Computed values

Within DFT-r2SCAN, TiPdGe in F-43m (+0.75% biaxial strain in the (110) plane) is found to have a volume of 17.4 Å³/atom. As measured, unstrained TiPdGe (P-62m) has a volume of 15.52 Å³/atom (293 K, diffraction).
TiAl3-type Pd3In (5 GPa) was studied in DFT-HSE06, where its volume equals 15.6 Å³/atom.